compound & symmetry & system & theory & remark & result & lab value \\
\hline
PdFe$_2$Nb$_8$Sb$_4$ & C2 & Hf atom occupying a Nb lattice site (HfNb), 1 in every 16 substituted & optB88-vdW & doubtful: it includes the strain energy of another functional's geometry & substitutional energy -0.5 eV & - \\
CoCuO3 & R-3 & - & r²SCAN & - & elastic modulus C$_{33}$ 303.8 GPa; elastic modulus C$_{44}$ 36.23 GPa; Voigt-Reuss-Hill Poisson ratio ν$_{VRH}$ 0.394; longitudinal wave speed c$_L$ in a polycrystal 6.882 km/s; speed of sound (shear waves, polycrystal) 2.882 km/s; elastic Debye temperature θ$_D$ 467.4 K & - \\
BiPd$_6$Mn & P4/mmm & - & PBEsol+DMFT & - & largest paramagnetic-state d-shell local moment at long times 4.213 Bohr magnetons; max. instantaneous d moment 4.280 Bohr magnetons & - \\
BaHf4S8 & R-3m & neutral Hf interstitial, 26-atom cell, from the pure elements & PBEsol & doubtful: this method may have relaxed the cell to another structure than the given one & ΔE$_f$ 1.3 eV & - \\
Cu$_2$CoRu & P4/mmm & (110) facet, d$_{slab}$ = 5.3 Å & HSE06 & - & calculated band-gap energy 0.0 eV & - \\
HfTi4Mo3Si8 & Pmm2 & Ge substituting for Si (site 2 of 4), 1 in 16 & PBEsol & - & a 3.105 angstrom; lattice parameter b 8.018 angstrom; cell length c 9.526 angstrom; average nearest-neighbor distance at the 12-coordinate dopant site 2.816 angstrom; volume change per atom 0.458 % & - \\
Y3PdZn2 & P4/mmm & neutral Pd vacancy, 24-atom cell, from the pure elements & SevenNet-0 (machine-learned potential) & - & ΔE$_f$ 2.0 eV & - \\
HfZrAg & I4mm & (110) surface, 9.0 Å film & rev-vdW-DF2 & doubtful: it includes the strain energy of another functional's geometry & surface formation energy 2.0 J/m^2 & - \\
Ga$_2$PdRu & Fm$\bar{3}$m & (110) facet, d$_{slab}$ = 6.4 Å & BEEF-vdW & - & E$_{vac}$ − E$_F$ 4.9 eV & - \\
ZrAu5Ag2 & I4/mmm & - & PBEsol & - & a 4.212 angstrom; cell length c 15.66 angstrom; volumetric mass density 15.44 g/cm^3; average nearest-neighbor distance ⟨d$_{NN}$⟩ 2.858 angstrom; average nearest-neighbor distance around Zr (CN = 12) 2.912 angstrom & - \\
GeS$_2$ (germanium disulfide) & Fdd2 & - & r²SCAN & - & a 11.30 angstrom; lattice parameter b 22.69 angstrom; cell length c 7.793 angstrom; volumetric mass density 2.726 g/cm^3; average nearest-neighbor distance ⟨d$_{NN}$⟩ 2.226 angstrom; closest atom–atom distance 2.223 angstrom & a = 11.66, b = 22.34, c = 6.86 Å (diffraction, on the paper's own axes), density 3.01 g/cm³ (orthorhombic, 298 K) \\
Mo$_2$CeCSi$_2$ & P4/mmm & neutral Ce vacancy (VCe), 24-site supercell & r²SCAN & - & maximum host-atom displacement Δr$_{max}$ 0.057 angstrom & - \\
Ga$_2$BAs$_3$ & I$\bar{4}$m2 & neutral Ga vacancy (VGa), 54-site supercell & HSE06 & doubtful: a missing or small moment may come from starting with too little spin, or none & calculated electronic gap between occupied and empty levels 0.000 eV & - \\
Ir$_6$MnTi$_5$ & Immm & neutral Ir vacancy (VIr) (13-fold site), 24-site supercell & BEEF-vdW & - & density of states N(E) averaged over approximately E$_F$ ± 0.4 eV 0.679 states/eV per atom; spin polarization P close to the Fermi level -9.07 %; total spin magnetic moment of the cell 2.366 Bohr magnetons; largest single-site spin moment (m$_{max}$) 2.053 Bohr magnetons & - \\
CrNb$_3$ & Fm$\bar{3}$m & (110) facet, d$_{slab}$ = 11.2 Å & HISS & - & density of states N(E) averaged over approximately E$_F$ ± 0.2 eV 0.964 states/eV per atom & - \\
UNi4In & F-43m & Ge substituting for In, 1 in 4 & OFR2 & doubtful: it includes the strain energy of another functional's geometry & substitutional energy -0.3 eV & - \\
IrV$_2$WO$_8$ & Imm2 & (010) facet, d$_{slab}$ = 9.9 Å & HSE06 & - & E$_{vac}$ − E$_F$ 5.5 eV & - \\
D022 TaAl3 & I4/mmm & Zr substituting for Ta, 1 in 9 & r²SCAN & - & a 3.845 angstrom; cell length c 8.558 angstrom; average nearest-neighbor distance at the 12-coordinate dopant site 2.846 angstrom; volume change per atom 1.142 % & - \\
LaZnSi & I41md & (110) surface, 4.5 Å film & HISS & - & density of states N(E) averaged over approximately E$_F$ ± 0.2 eV 0.474 states/eV per atom & - \\
TaNaBr$_6$ & C2/m & free-standing 2D crystal, 1 layer thick & PET-OMat-S+D3(BJ) (machine-learned potential) & - & cleaving energy 0.2 J/m^2 & - \\
Mn$_2$CrSrF$_8$ & Cmmm & (100) facet, d$_{slab}$ = 3.5 Å & r²SCAN & not the ground state & net spin moment 1.1 Bohr magnetons per atom & - \\
FeB-type titanium monosilicide & Pnma & Mg atom occupying a Si lattice site (MgSi), 25% Mg doping & PBEsol & - & density of states N(E) averaged over approximately E$_F$ ± 0.4 eV 0.682 states/eV per atom & - \\
HfGe$_3$O$_8$ & P2/m & neutral Li in an interstitial position (Li$_{i}$), 48-atom host supercell, chemical potentials taken from the elemental phases & r²SCAN & - & ΔE$_f$ -0.2 eV & - \\
Cu$_4$PtSr & P$\bar{6}$m2 & Eu atom occupying a Sr lattice site (EuSr), 1 in every 6 substituted & r²SCAN & - & substitutional energy -0.4 eV & - \\
Ag$_2$Rb$_2$SeTe & P$\bar{6}$m2 & neutral Ag-on-Te antisite defect (AgTe), 24-site supercell & r²SCAN0 & - & calculated electronic gap between occupied and empty levels 0.000 eV; total spin magnetic moment of the cell 1 Bohr magnetons; largest single-site spin moment (m$_{max}$) 0.061 Bohr magnetons & - \\
Pt$_4$Rh$_5$ & I4/mmm & - & PET-OMat-S (machine-learned potential) & - & volume per atom 15 Å³ per atom & - \\
TeSe$_3$O$_8$ & Pm & - & HSE06+D3 & - & strong-absorption edge at α = 10 × 10⁴ cm⁻¹ 5.412 eV; optical reflectivity at a wavelength of 589 nm 10.43 %; index of refraction n for 589 nm light 1.954; extinction coefficient at 589 nm 0.000; index of refraction n for 193 nm light 2.539; extinction coefficient at 193 nm 0.918 & - \\
PdCoP & P4/nmm & (100) facet, d$_{slab}$ = 3.6 Å & PBEsol+DMFT & - & largest paramagnetic-state d-shell local moment at long times 0.245 Bohr magnetons; max. instantaneous d moment 1.416 Bohr magnetons; quasiparticle mass enhancement 1/Z 1.468 & - \\
wurtzite-stannite HgCu$_2$SiSe$_4$ & - & Co atom occupying a Cu lattice site (CoCu), 1 in every 8 substituted & r²SCAN & - & a 8.033 angstrom; lattice parameter b 6.798 angstrom; cell length c 6.611 angstrom; average nearest-neighbor distance at the 4-coordinate dopant site 2.415 angstrom; volume change per atom 0.152 % & - \\
LaSrGe$_4$ & I$\bar{4}$m2 & - & TM & doubtful: it includes the strain energy of another functional's geometry & enthalpy of formation -0.7 eV per atom & - \\
TaTiC$_2$ & I4$_1$/amd & Si atom occupying a C lattice site (SiC), 1 in every 16 substituted & r²SCAN & - & substitutional energy 4.0 eV & - \\
Hf$_4$BN$_3$ & Pm$\bar{3}$m & neutral B vacancy (VB), 32-atom host supercell, chemical potentials taken from the elemental phases & PBEsol & - & ΔE$_f$ 0.9 eV & - \\